Simulation summary

1. rhombohedral Cu2Mo3O12 (space group R-3c, no. 167): r2SCAN+U largest atomic moment 1.10 μB, magnetisation 0.16 T, lead of parallel spins over the best other order 2 meV per magnetic atom
2. tetragonal Mn2Co (space group I4/mmm, no. 139): DFT (r2SCAN) largest atomic moment 3.40 μB, magnetisation 0.00 T, size of the spin polarisation at Fermi level 0.00 %, lead of parallel spins over the best other order -182.9 meV per magnetic atom
3. monoclinic Fe(NO3)2 (space group P2_1/c, no. 14): r2SCAN+U+rVV10 largest atomic moment 3.49 μB, magnetisation 0.00 T, lead of parallel spins over the best other order -1 meV per magnetic atom
4. tetragonal KMoO(PO4)Cl (space group P4/nmm, no. 129): r2SCAN+U largest atomic moment 0.42 μB, magnetisation 0.00 T, lead of parallel spins over the best other order -2 meV per magnetic atom [experimental value: KMoO(PO4)Cl (C2/m): ordered moment 0.54 μB (for Mo, 1.5 K, neutron powder diffraction)]
5. Li3Ca9Nd3Mg34Zn9 (space group R3m): DFT (r2SCAN) (remark: 4f moments left out; the magnetic order is undecided) largest atomic moment 0.09 μB, size of the spin polarisation at Fermi level 1 %
6. NiCrO4 (space group Cmcm): r2SCAN+U largest atomic moment 1.67 μB, magnetisation 0.00 T, lead of parallel spins over the best other order -6 meV per magnetic atom
7. SrLaMnAlO6 (space group F-43m): r2SCAN+rVV10 largest atomic moment 2.42 μB, magnetisation 0.00 T, lead of parallel spins over the best other order -17 meV per magnetic atom
8. monoclinic BaFeSi3O9 (space group Cc, no. 9): r2SCAN+U largest atomic moment 3.45 μB, magnetisation 0.25 T, lead of parallel spins over the best other order 1.1 meV per magnetic atom
9. NiPtO3 (space group P21/c): r2SCAN+U (remark: the magnetic order is undecided) largest atomic moment 1.66 μB, magnetisation 0.00 T, lead of parallel spins over the best other order 0.0 meV per magnetic atom
10. cubic V3Ni (space group Pm-3n, no. 223): DFT (r2SCAN) largest atomic moment 0.45 μB, magnetisation 0.00 T, size of the spin polarisation at Fermi level 0.00 %, lead of parallel spins over the best other order -7 meV per magnetic atom
11. FePd13 (space group C2/m): DFT (r2SCAN) largest atomic moment 3.54 μB, magnetisation 0.44 T, size of the spin polarisation at Fermi level 63 %, lead of parallel spins over the best other order 129 meV per magnetic atom
12. cubic Y6In2O (space group Fm-3m, no. 225): DFT (r2SCAN) (remark: the magnetic order is undecided) largest atomic moment 0.18 μB, magnetisation 0.18 T, size of the spin polarisation at Fermi level 62 %, lead of parallel spins over the best other order 1 meV per magnetic atom
13. monoclinic CuMnS2 (space group C2/m, no. 12): DFT (r2SCAN) largest atomic moment 4.03 μB, magnetisation 0.75 T, size of the spin polarisation at Fermi level 100 %
14. rhombohedral Ni6V2O9 (space group R-3, no. 148): hybrid DFT (HSE06) (remark: the magnetic order is undecided) largest atomic moment 1.68 μB, magnetisation 0.29 T, lead of parallel spins over the best other order -38 meV per magnetic atom
15. triclinic Cu5O5N (space group P-1, no. 2): r2SCAN+U+rVV10 largest atomic moment 0.64 μB, magnetisation 0.00 T, lead of parallel spins over the best other order -42 meV per magnetic atom
16. monoclinic Tl2Cu7Sn2O12 (space group C2/m, no. 12): r2SCAN+U+rVV10 largest atomic moment 0.72 μB, magnetisation 0.00 T, lead of parallel spins over the best other order -1.8 meV per magnetic atom
17. rhombohedral HfTa2Co9 (space group R-3m, no. 166): DFT (r2SCAN) largest atomic moment 1.55 μB, magnetisation 0.53 T, size of the spin polarisation at Fermi level 87 %, lead of parallel spins over the best other order 17 meV per magnetic atom
18. LaCo2AsN (space group Cmcm): DFT (r2SCAN) largest atomic moment 1.43 μB, magnetisation 0.00 T, size of the spin polarisation at Fermi level 0.00 %, lead of parallel spins over the best other order -20 meV per magnetic atom
19. tetragonal Fe4Pd4B (space group I4/mmm, no. 139): DFT (r2SCAN) largest atomic moment 3.39 μB, magnetisation 1.26 T, size of the spin polarisation at Fermi level 61 %, lead of parallel spins over the best other order 34 meV per magnetic atom
20. orthorhombic Ta7Nb6Te26 (space group Ama2, no. 40): r2SCAN+rVV10 (remark: the magnetic order is undecided) largest atomic moment 0.71 μB, magnetisation 0.05 T, size of the spin polarisation at Fermi level 6 %, lead of parallel spins over the best other order -5 meV per magnetic atom
21. hexagonal CsTa3Si6N12 (space group P-62m, no. 189): DFT (r2SCAN) (remark: the magnetic order is undecided) largest atomic moment 0.06 μB, magnetisation 0.02 T, size of the spin polarisation at Fermi level 19 %, lead of parallel spins over the best other order 2 meV per magnetic atom
22. monoclinic Rb2Ir3O8 (space group C2/m, no. 12): DFT (r2SCAN) largest atomic moment 0.53 μB, magnetisation 0.00 T
23. Ni16AlSi7O32 (space group Cm): r2SCAN+U (remark: the magnetic order is undecided) largest atomic moment 1.72 μB, magnetisation 0.02 T, lead of parallel spins over the best other order -6 meV per magnetic atom
24. Cr23RuO72 (space group Pm): r2SCAN+rVV10 (remark: the magnetic order is undecided) largest atomic moment 0.61 μB, magnetisation 0.02 T